First-principles data

orthorhombic AlMo5 in Cmmm, No. 65
functional: PET-OMat-S (machine-learned potential)
formation energy from the elements: -0.05 eV/atom

Hf3S3Se2Te in P3m1, +2.25% biaxial strain in the (0001) plane
functional: r2SCAN+D3(BJ)
volume per atom: 25.5 Å3/atom

orthorhombic MgAgZn in Imma, No. 74
functional: SCAN
volume per atom: 17.0 Å3/atom

HfTiSe2Te2 in P3m1, -1% biaxial strain in the (0001) plane
functional: rVV10
lowest optical-branch frequency at the BZ center (negative for an imaginary mode): 22.06 cm-1

orthorhombic MgTiO3 in Cmc2_1, No. 36
functional: rigid-ion Morse (force field)
volume per atom: 10.4 Å3/atom
experiment: MgTiO3 (R-3): volume = 10.25 Å³/atom (diffraction)

tetragonal K2MgI4 in I4/mmm, No. 139
functional: PBEsol
conduction-band effective mass: 0.66 m_0

AgAlS2 in P3m1, +1% biaxial strain in the (10-10) plane
functional: r2SCAN+D3(BJ)
calculated energy gap: 2.24 eV
experiment: unstrained AgAlS2 (chalcopyrite, I-42d): band gap = 3.13 eV

tetragonal WRu4Al3 in I4/mmm, No. 139
functional: r2SCAN+rVV10
electronic DOS in a window of about ±0.2 eV centered on the Fermi energy: 0.297 states/eV per atom

monoclinic SnP in C2/m, No. 12
functional: r2SCAN+rVV10
D_calc: 4.881 g cm⁻³
mean nearest-neighbor separation: 2.549 angstrom
a: 16.07 angstrom
lattice constant b: 3.931 angstrom
unit cell dimension c: 9.753 angstrom
β angle of the conventional unit cell: 97.48 °
experiment: SnP (hexagonal): density = 4.98 g/cm³ (298 K)

Ir3Si2 in P-3m1
functional: MS-PBEl
electronic DOS in a window of about ±0.2 eV centered on the Fermi energy: 0.199 states/eV per atom

trigonal MgZn3SSe3 in P3m1, No. 156
functional: PBEsol
formation energy from the elements: -0.82 eV/atom

α-Li2O
functional: LDA
orientationally averaged effective hole mass (harmonic average): 1.338 m_0